compound & space group & case & method & remark & result & measured \\
\hline
Be$_{2}$Hg$_{2}$STe$_{3}$ & Pmm2 & - & BLYP+D4 & - & volume 26.0 Å³ per atom & - \\
Ge3Ga3Sb3SeS2 & P31m & -1% uniaxial strain along [11-20] & MACE-MPA-0+D3(BJ) (machine-learned potential) & - & volume 26.5 Å³ per atom & - \\
CaNb$_{2}$O$_{6}$ & C2/m & - & GW (G0W0@r²SCAN) & - & calculated band gap 5.70 eV & - \\
Rb2YGaBr6 & R-3 & - & PBEsol & - & energy of formation -1.71 eV per atom & - \\
CaZn$_{4}$Se$_{5}$ & I$\bar{4}$m2 & - & LDA & - & volume 23.7 Å³ per atom & - \\
La$_{3}$BiO$_{3}$ & C2/m & - & r2SCAN & - & hole mass (harmonic mean over directions) 0.311 m_e & - \\
ordered Sn$_{0.2}$Ge$_{0.4}$Si$_{0.4}$ & Cm & - & HSE06 & - & calculated smallest direct gap 0.799 eV; hole mass (harmonic mean over directions) 0.134 m_e & - \\
Cu$_{2}$InSb$_{2}$ & P$\bar{3}$m1 & at the lattice parameters of Zn$_{2}$InSb$_{2}$ & r2SCAN & - & density of states within about 0.2 eV of the Fermi level 0.460 states/eV per atom; Drude plasma energy (mean over directions) 5.619 eV; Drude plasma energy (in the basal plane) 5.812 eV; Drude plasma energy (along c) 5.212 eV; resistivity times mean free path, ρλ (mean over directions) 13.42 10⁻¹⁶ Ω m²; resistivity times mean free path, ρλ (in the basal plane) 12.45 10⁻¹⁶ Ω m² & - \\
BeCu$_{2}$SiS$_{4}$ & I$\bar{4}$2m & biaxially strained by +3% in the (100) plane & PET-MAD-S 1.6 (machine-learned potential) & - & volume 17.0 Å³ per atom & - \\
CsK$_{2}$AsO$_{4}$ & I$\bar{4}$2m & - & LDA & - & lowest optical phonon at the zone centre (negative if imaginary) 50.38 cm⁻¹ & - \\
MgLaZn2Cd & I-4m2 & - & HISS & - & density of states within about 0.2 eV of the Fermi level 0.592 states/eV per atom & - \\
LiMgHgAs & F$\bar{4}$3m & - & PBEsol & without LO-TO splitting & top optical phonon 250 cm⁻¹ & - \\
BiSb$_{3}$Nb$_{4}$O$_{16}$ & P1 & - & MACE-MPA-0 (machine-learned potential) & - & volume 14.6 Å³ per atom & - \\
L12 TiIr$_{3}$ & Pm$\bar{3}$m & - & r²SCAN+rVV10 & - & volume 14.3 Å³ per atom & volume = 14.21 Å³/atom (diffraction) \\
Ir$_{5}$Ni & P4/mmm & - & OFR2 & - & calculated band gap 0.00 eV & - \\
OsBiSb & Pmn2$_{1}$ & - & vdW-DF-C09 & - & energy of formation 0.30 eV per atom & - \\
Ca$_{2}$Na$_{2}$SeTeF$_{2}$ & P4mm & - & HSE06 & - & energy of formation -2.31 eV per atom & - \\
Ti2CrFe & Fm-3m & - & r2SCAN & doubtful & density of states within about 0.2 eV of the Fermi level 0.851 states/eV per atom; mean Fermi velocity 3.193 10⁵ m/s; spin polarisation near the Fermi level -68.60 %; largest spin moment on one atom 2.229 μB & - \\
K2YRuO6 & Fm-3m & - & SG4 & - & density of states within about 0.2 eV of the Fermi level 0.406 states/eV per atom & - \\
Sc2Zr3Zn2 & R3m & - & PBEsol & without LO-TO splitting & top optical phonon 229 cm⁻¹ & - \\
BaMn$_{2}$SbAs & I4mm & - & PET-OMat-S (machine-learned potential) & not the ground state & lowest optical phonon at the zone centre (negative if imaginary) 87.10 cm⁻¹ & - \\
Sr$_{2}$AuO$_{4}$ & I4/mmm & - & LDA & without LO-TO splitting & top optical phonon 706 cm⁻¹ & - \\
Mo$_{2}$ZnC & P$\bar{6}$m2 & - & BLYP & - & energy of formation 0.04 eV per atom & - \\
Rb$_{2}$Se & Fdd2 & - & EV93 & - & mean electronic relative permittivity 3.337; long-wavelength refractive index (mean over directions) 1.827 & - \\
PdNb$_{2}$S$_{4}$Se$_{2}$ & C2/m & - & vdW-DF-cx & doubtful: it includes the strain energy of another functional's geometry & energy of formation -1.02 eV per atom & - \\
Cd$_{2}$Si$_{2}$BiAs$_{3}$ & C2 & - & optB88-vdW & doubtful: it includes the strain energy of another functional's geometry & energy of formation 0.02 eV per atom & - \\
cubic antiperovskite Sr3GeO & Pm-3m & - & PBEsol & - & highest zone-centre vibration of the computed cell 359.3 cm⁻¹ & - \\
ordered Ba$_{0.5}$Ca$_{0.5}$ & Cmmm & at the lattice parameters of BaSr & r2SCAN & - & lowest optical phonon at the zone centre (negative if imaginary) 37.96 cm⁻¹ & - \\
rock-salt GaN & Fm-3m & -1% uniaxial strain along [001] & HSE06 & - & calculated smallest direct gap 4.109 eV & unstrained GaN (P63mc): band gap = 3.34 eV \\
PbMg3Se2Te2 & Amm2 & - & LDA & - & calculated smallest direct gap 2.067 eV & - \\
SnC$_{2}$N$_{2}$Te$_{2}$ & P$\bar{1}$ & - & MGGAC & - & mean electron mass 1.05 electron masses & - \\
NiSnF6 & R-3 & - & DD-r²SCANH & - & net moment 0.25 μB per atom & - \\